DFT results

(0001) β-HfNCl surface by the study of adsorption in HSE06+D4 (starting from r²SCAN+rVV10's structures) => adsorption energy ΔE_H calculated with HSE06+D4 2.24 eV
orthorhombic RbCdAuS2 (space group Pcca, orthorhombic) by r²SCAN => compression modulus 22 GPa
(201) monoclinic Hf2Ti3C4 surface (space group C2/m, monoclinic) by r²SCAN => surface energy 2.34 J/m²
Ho4In3 (space group I4/mmm) by r²SCAN+rVV10 => compression modulus 62 GPa
layered perovskite Sr2TiO4 by PBE0 => calculated smallest direct gap 4.50 eV, calculated band gap with SOC 4.31 eV, density 5.05 g/cm³, energy above the lowest-energy combination of other phases -11 meV/atom [measured: band gap 3.52 eV (powder, 295 K, diffuse reflectance), density 4.7 g/cm³]
hexagonal HfZr2 (space group P6/mmm, hexagonal) by r²SCAN => shear modulus μ 60 GPa, Young's modulus of elasticity 150 GPa
monoclinic CaLaFeCrO6 (space group Pc, monoclinic) by r²SCAN => site magnetic moment (max.) 3.79 μB, magnetization 0.00 T, energy of the lowest non-ferromagnetic order relative to the ferromagnetic state -38 meV per magnetic atom
monoclinic La5Ga2 (space group C2/c, monoclinic), no spin by r²SCAN => formation energy per atom -0.38 eV/atom
monoclinic Ba2LaTaO6 (space group C2/m, monoclinic) by r²SCAN => magnetization M 0.00 μB per atom
(10-13) trigonal BiTeI surface (space group P3m1, trigonal) by r²SCAN+rVV10 => surface energy 0.32 J/m²
(001) monoclinic ScAsTe3 surface (space group P2_1/m, monoclinic) by r²SCAN+rVV10 => surface energy 0.15 J/m²
monoclinic Hg7Zn24SnSe32 (space group Cm, monoclinic) by HSEsol => calculated band gap with SOC 0.92 eV, density 6.10 g/cm³, energy above the lowest-energy combination of other phases 27 meV/atom
(100) orthorhombic K3SeI surface (space group Pnma, orthorhombic) by r²SCAN+rVV10 => surface energy 0.27 J/m²
monoclinic Mo6Fe3NiN2 (space group P2_1, monoclinic) by r²SCAN => mean atomic volume 12.4 Å³ per atom
rock-salt PbTe (space group Fm-3m), (100) surface by r²SCAN+rVV10 => χ (semilocal DFT) 3.80 eV, ionisation potential from a semi-local functional 4.82 eV [measured: PbTe (Fm-3m): electron affinity 4.7 eV, ionisation energy 5 eV (photoemission threshold)]
Sc2Pt (space group Pnma), (001) surface by r²SCAN => E_vac − EF 3.07 eV
rhombohedral Hf3O (space group R-3c, rhombohedral) by r²SCAN => mean atomic volume 17.1 Å³ per atom
CaCN2 (space group R-3m) by the study of doping limits (r²SCAN, against HSE06's band edges) => Fermi-level limit for hole doping, measured upward from the top of the valence band 0.97 eV, n-type dopability limit below the conduction-band minimum (CBM) 0.00 eV
A15 Ti3Pd, neutral Pd vacancy defect, Pd-rich by r²SCAN => E_f 4.16 eV
gittinsite (CaZrSi2O7) by r²SCAN (remark: with most of the surface rearranged) => flatness of the Wulff construction 1.09
HgIn2Se4 (space group I-4) by r²SCAN+rVV10 => magnetization M 0.00 μB per atom
trigonal Sr8Pt7HfTe8O48 (space group P312, trigonal) by r²SCANh => mean atomic volume 14.2 Å³ per atom
beta-K2SO4 by G0W0 with the Bethe-Salpeter equation (from r²SCAN) => calculated Eg^opt (G0W0+BSE) 7.75 eV, G0W0-BSE energy of the first direct exciton 7.75 eV, calculated exciton binding energy included in the optical gap 1.30 eV
Y3SnC (space group Pm-3m), (210) surface by r²SCAN+rVV10 => E_vac − EF 3.23 eV